First-principles data

ScB3O6 [C2] / DFT-r2SCAN / average volume per atom: 11.5 Å³ per atom
orthorhombic Cu2ZnGeTe2S2 [Pmn21] / HSEsol / average volume per atom: 22.1 Å³ per atom
CsCl-type IrAl / DFT-r2SCAN / average volume per atom: 13.4 Å³ per atom
hexagonal Hf4AlC2N [P63/mmc] / DFT-r2SCAN / average volume per atom: 14.2 Å³ per atom
orthorhombic CaTi63 [Fmm2] / DFT-PBEsol / average volume per atom: 16.9 Å³ per atom
HfZn [Pnma] / DFT-r2SCAN / average volume per atom: 17.9 Å³ per atom
monoclinic VSi23O48 [C2] / DFT-r2SCAN / average volume per atom: 12.8 Å³ per atom
SrThV2O8 [I-4m2] / DFT-r2SCAN / average volume per atom: 14.8 Å³ per atom
orthorhombic Cu2ZnIn2S5 [C2221] / DFT-r2SCAN / average volume per atom: 20.9 Å³ per atom
orthorhombic SrZrSe3 [Pnma] / HSE06+D3 / average volume per atom: 24.4 Å³ per atom
monoclinic La3Si2O7Cl3 [P21] / DFT-r2SCAN / average volume per atom: 16.4 Å³ per atom; vs experimental value: volume 16.28 Å³/atom (293 K, diffraction)
Tb2Ta2C3 [R-3m] / DFT-r2SCAN / average volume per atom: 15.2 Å³ per atom